Computed values

According to BLYP, Y₄ZnGe₃ in P4/mmm, No. 123 has a formation energy of -0.54 eV per atom.
According to HSE06, MgSc₂SiN₄ in I4̄2m, No. 121 has a calculated smallest direct gap of 4.122 eV.
At the LDA level, SnTeSe in P1, No. 1 shows a formation energy of -0.20 eV per atom.
According to r2SCAN+D3(BJ), AsCl₂Br in P1, No. 1 (at p = 2 GPa) has a calculated band gap of 2.41 eV.
At the r2SCAN+rVV10 level, Sc3CoAl3Ge2 in P-62m (+1.5% biaxial strain in the (10-10) plane, other dimensions held) shows a density of states within about 0.2 eV of the Fermi level of 0.301 states/eV per atom, an energy relative to the unstrained cell of 6.365 meV/atom and a mean in-plane stress, positive in tension of 3.899 GPa.
At the r²SCAN level, Cs₂KZrOF₅ in I4mm, No. 107 (remark: without LO-TO splitting) shows a highest zone-center phonon frequency of 765 cm⁻¹.
According to HISS, TiTa₄ in R3̄m, No. 166 has a calculated band gap of 0.00 eV.
According to optPBE-vdW, PdAl₂ in P6̄2m, No. 189 (remark: without LO-TO splitting) has a highest zone-center phonon frequency of 336 cm⁻¹.
At the HSE06 level, Ga₂AlAs₃ in I4̄m2, No. 119 (at p = 0.5 GPa) shows a calculated smallest direct gap of 1.817 eV.
According to GGA-PBEsol, TaMo₄ in R3̄m, No. 166 (remark: without LO-TO splitting) has a highest zone-center phonon frequency of 246 cm⁻¹.
According to GGA-PBEsol, Sr₆SeTe₅ in C2/m, No. 12 has a static dielectric constant of 11.8.
According to GAM, In₃Al₃P₂Sb₄ in P3m1, No. 156 (remark: without LO-TO splitting) has a highest zone-center phonon frequency of 403 cm⁻¹.
According to HISS, La₂CdAl₇ in P4mm, No. 99 has a lowest optical phonon at the zone centre (negative if imaginary) of 31.33 cm⁻¹.
According to MACE-MPA-0 (machine-learned potential), Rh2PdAuNi4Ge4 in I4mm has a bulk modulus of 163 GPa.
At the rVV10 level, W₂Nb₂SSe₇ in P3m1, No. 156 shows an elastic constant C33 of 59.17 GPa, an elastic constant C44 of 9.49 GPa and a Poisson's ratio (Hill average) of 0.274.
At the r²SCAN level, CaCuPtSi₂ in I4̄m2, No. 119 (-1.2% equibiaxial strain in (001)) shows a density of states within about 0.2 eV of the Fermi level of 0.433 states/eV per atom, an energy relative to the unstrained cell of 2.665 meV/atom and a mean in-plane stress, positive in tension of -2.110 GPa.
At the LDA level, TaSiSb in P4/nmm shows a density of states within about 0.2 eV of the Fermi level of 0.213 states/eV per atom.
According to r²SCAN, BaScZn₄ in Pmmm, No. 47 has a density of states within about 0.2 eV of the Fermi level of 0.685 states/eV per atom, a shear modulus (Hill average) of 23.31 GPa, a Young's modulus (Hill average) of 59.56 GPa, a Poisson's ratio (Hill average) of 0.278, a longitudinal speed of sound in a polycrystal of 3.659 km/s and a transverse speed of sound in a polycrystal of 2.030 km/s.
According to GGA-PBEsol, C15 LaCo₂ in Fd3̄m, No. 227 (remark: without LO-TO splitting) has a highest zone-center phonon frequency of 222 cm⁻¹.
According to r²SCAN, Sc₅YN₆ in P2/m, No. 10 has a formation energy of -2.12 eV per atom.
According to r²SCAN, Sc₂S₃ (discandium trisulfide) in C2/m, No. 12 has a lowest optical phonon at the zone centre (negative if imaginary) of 83.37 cm⁻¹.
According to LDA, AgCuZnSnTe4 in I-4 has a lowest optical phonon at the zone centre (negative if imaginary) of 41.95 cm⁻¹.
According to optB88-vdW, W2B in I4/mcm (-0.75% biaxial strain in the (110) plane) has a density of states within about 0.2 eV of the Fermi level of 0.575 states/eV per atom.
At the HSE06 level, PbFCl-type lanthanum fluoroselenide shows a calculated smallest direct gap of 1.994 eV. In the lab, it shows a band gap of 2.3 eV (powder, diffuse reflectance).
At the GGA-PBEsol level, Al₃N₂Sb in P3m1, No. 156 shows a formation energy of -0.78 eV per atom.
At the LDA level, rock-salt PbSe in Fm-3m (+2.4% biaxial strain in the (110) plane) (remark: without LO-TO splitting) shows a highest zone-center phonon frequency of 58 cm⁻¹. Measurements on unstrained PbSe (Fm-3m) find a zone-centre TO phonon of 44 cm⁻¹ (300 K).
According to GGA-PBEsol, K3Na3Sb2AsH3 in R3 has a bulk modulus of 16 GPa.
At the GGA-PBEsol level, Lu₃ScS₃O₄ in Amm2, No. 38 shows a volume of 15.1 Å³ per atom.
According to r²SCAN, CaSc₂ZrO₆ in R3, No. 146 (+2.4% shear deformation between [112̄0] and [0001]) has a static dielectric constant of 17.6.
At the PET-OMat-S (machine-learned potential) level, Nb6MoZn in I4/mmm shows a lowest optical phonon at the zone centre (negative if imaginary) of 90.47 cm⁻¹.
At the GAM level, Cd₄SSe₂Te in I4̄, No. 82 (remark: doubtful) shows a mean electronic relative permittivity of 6.979 and a long-wavelength refractive index (mean over directions) of 2.642.
According to PET-OMat-S (machine-learned potential), MgPb3S4 in P3m1 has a volume of 31.9 Å³ per atom.